Computed values

| formula | space group | system | theory | remark | result | experiment |
|---|---|---|---|---|---|---|
| AsTe | No. 225 | biaxial ε∥ = +1%, (111) plane | DFT-r2SCAN | doubtful | DOS within ~0.2 eV of EF 0.496 states/eV per atom; Fermi velocity averaged over the Fermi surface 15.26 10⁵ m/s | - |
| LaLuGeI2 | - | two-dimensional structure, biaxial in-plane strain ε = -1.2% | HSE06@PBE | - | theoretical lowest direct bandgap 0.837 eV | - |
| TiMoNi4 | No. 216 | - | DFT-PBEsol | - | total magnetic moment per atom 0.30 μB per atom | - |
| AgNiAl | No. 160 | - | DFT-PBEsol | - | DOS within ~0.2 eV of EF 0.478 states/eV per atom; Fermi velocity averaged over the Fermi surface 5.232 10⁵ m/s | - |
| delta-niobium nitride | - | - | DFT-PBE | - | Fermi velocity averaged over the Fermi surface 8.258 10⁵ m/s | - |
| rock-salt gallium arsenide | - | - | DFT (LDA) | - | average volume per atom 18.3 Å^3/atom | GaAs (F-43m): volume 22.59 Å³/atom (diffraction) |
| MoW2N3 | P-62c | +2% biaxial strain in the (11-20) plane | TPSS | - | DOS within ~0.4 eV of EF 0.480 states/eV per atom; mean in-plane stress σ∥ (positive = tensile) 11.34 GPa | - |
| WMo2N3 | No. 12 | - | SevenNet-0 (machine-learned potential) | - | heat of formation -0.41 eV per atom | - |
| wurtzite CuI | P63mc | +3% uniaxial strain along [0001], other dimensions held | DFT-PBE | without LO-TO splitting | highest Γ-point phonon frequency 120 cm⁻¹ | unstrained CuI (F-43m): highest zone-centre phonon 133 cm⁻¹ (single crystal, 80 K, Raman) |
| Sn3S2Se | No. 164 | - | DFT (LDA) | - | GH 35.27 GPa; Young's modulus (Voigt–Reuss–Hill average) 89.19 GPa; C11 109.2 GPa; C12 32.42 GPa; C13 48.95 GPa; C33 88.60 GPa | - |
| beta-nickel monoaluminide | - | P = 8 GPa | r2SCAN+rVV10 | - | average volume per atom 11.2 Å^3/atom | NiAl (Pm-3m) at ambient pressure: volume 11.96 Å³/atom (diffraction) |
| HfSiO4 | Pc | - | DFT-PBE | - | ⟨dNN⟩ (Si site, 5-fold coordination) 1.772 Å | - |
| hcp Re | P63/mmc | +0.75% biaxial strain in the (0001) plane | DFT (LDA) | doubtful | Fermi velocity averaged over the Fermi surface 5.029 10⁵ m/s | - |
| ordered Ge1.5Si1.5N4 | No. 6 | uniaxially strained by -3% along [001], zero transverse strain | DFT-PBE | - | electron band mass 0.39 mₑ | - |
| ScNbO4 (scandium niobate) | No. 115 | - | DFT-HSE06 | - | theoretical electronic band gap 3.31 eV | ScNbO4 (P2/c): optical gap 4.8 eV (from a fit with excitons, not a Tauc plot, at room temperature, by diffuse reflectance, on a powder) |
| LaSb2 (lanthanum diantimonide) | No. 63 | biaxial ε∥ = +1%, (001) plane | DFT-PBEsol | - | longest La–X distance (X = first-shell neighbor) 3.695 Å; lattice strain Δd/d0 of the (001) planes -0.944 % | - |